## 1T-nickel ditelluride (space group P-3m1), +0.75% isotropic strain within the (10-10) plane
PBE+D3(BJ) results
volume per atom: 22.0 Å³/atom
experimental value: unstrained NiTe2 (P-3m1): volume 22.94 Å³/atom (diffraction)

## LiCd2Ge (space group F-43m), under 4.5 GPa
DFT-r2SCAN results
volume per atom: 18.2 Å³/atom

## Se2MoO9 (space group Cmmm), at 6 GPa
DFT-PBEsol results
volume per atom: 12.5 Å³/atom

## Ti2CaBaO6 (space group Fm-3m)
rigid-ion Morse (force field) results
volume per atom: 12.2 Å³/atom

## In10CdCa (space group P6/mmm)
DFT-PBE results
volume per atom: 30.0 Å³/atom

## 3R-MoSSe, +2% isotropic strain within the (0001) plane
PBE+D3(BJ) results
volume per atom: 18.9 Å³/atom

## B2 ruthenium monoaluminide (space group Pm-3m)
DFT-PBEsol results
volume per atom: 13.2 Å³/atom
experimental value: volume 13.39 Å³/atom (diffraction)

## aluminium nitride, +0.8% isotropic strain within the (10-10) plane
PET-MAD-S 1.6+D3(BJ) (machine-learned potential) results
volume per atom: 10.4 Å³/atom
experimental value: unstrained AlN (P63mc): volume 10.43 Å³/atom (diffraction)

## fluorite-type mercury difluoride
DFT-PBE results
volume per atom: 15.0 Å³/atom
experimental value: volume 14.17 Å³/atom (diffraction)

## ScLaInAlO6 (space group R3)
SevenNet-l3i5 (machine-learned potential) results
volume per atom: 12.1 Å³/atom

## barium tellurite (space group P2_1/m)
PET-OMat-S (machine-learned potential) results
volume per atom: 19.6 Å³/atom
experimental value: volume 18.76 Å³/atom (diffraction)

## NbScGe2 (space group Amm2)
PET-OMat-S (machine-learned potential) results
volume per atom: 18.2 Å³/atom

## TiMo3S8 (space group P-6m2), -2% biaxial strain in the (0001) plane
rev-vdW-DF2 results
volume per atom: 17.7 Å³/atom

## ZrTiO4 (space group Pmn21), +3% uniaxial strain along [100]
PET-MAD-S 1.6 (machine-learned potential) results
volume per atom: 19.1 Å³/atom

## caesium germanium iodide (space group P2_1/m)
DFT-PBE results
volume per atom: 49.4 Å³/atom
experimental value: CsGeI3 (R3m): volume 42.79 Å³/atom (293 K, diffraction)

## Ti2Zr3N5 (space group C2/m), -4.5% isotropic strain within the (100) plane
SevenNet-0 (machine-learned potential) results
volume per atom: 10.7 Å³/atom